Computed values

| formula | space group | system | method | remark | result | experiment |
|---|---|---|---|---|---|---|
| FeCo7 | Fmmm | - | rMS-RPBEl | doubtful: it includes the strain energy of another functional's geometry | total energy with respect to the Fm-3m structure 5.67 meV/atom | - |
| MnFeGe | No. 59 | +2.4% (001) biaxial strain | LDA (VWN) | - | average DOS within approximately ±0.2 eV of the Fermi level 0.664 states/eV per atom; DOS spin polarization near E_F -39.69 %; largest on-site spin moment 2.651 μB | - |
| Ag8In | No. 139 | - | PET-OMAD-S (machine-learned potential) | without LO-TO splitting | highest-frequency Γ mode without LO–TO splitting 153 1/cm | - |
| TaIrCo4 | F-43m | +1.5% biaxial strain in the (001) plane | DFT (LDA) | - | average DOS within approximately ±0.2 eV of the Fermi level 1.769 states/eV per atom; DOS spin polarization near E_F -49.95 %; largest on-site spin moment 0.952 μB | - |
| RbNCO | R3m | on the lattice of KNCO | optB88-vdW | without LO-TO splitting | highest-frequency Γ mode without LO–TO splitting 2183 1/cm | - |
| Zr4Co5Ag3Sn4 | No. 215 | - | DFT-HSE06 | - | computed band gap E_g 0.00 eV | - |
| Zr2CoAs2 | No. 194 | - | DFT-r2SCAN | - | K_0 143 GPa | - |
| CuCN2 | P63/mmc | - | DFT (LDA) | - | V/N 9.5 Å^3/atom | CuCN2 (Cmcm): volume 10.86 Å³/atom (diffraction) |
| AlAsS2 | P2/c | at 1.5 GPa | vdW-DF3-opt2 | - | average DOS within approximately ±0.2 eV of the Fermi level 0.165 states/eV per atom | - |
| Ru6PtNi2 | No. 164 | - | HISS | - | computed band gap E_g 0.00 eV | - |
| lead monosulfide (PbS) | No. 186 | +2% biaxial strain in (0001), no Poisson relaxation | r2SCAN+rVV10 | - | conduction-band effective mass 0.23 m_e | PbS (Fm-3m): electron mass 0.16 m_e (300 K, n-type, 1-17e17 cm-3, apparent Faraday mass assuming spherical energy surfaces, Faraday rotation) |
| AmAs | No. 166 | - | DFT-PBEsol | not the ground state; doubtful | average DOS within approximately ±0.4 eV of the Fermi level 2.107 states/eV per atom | - |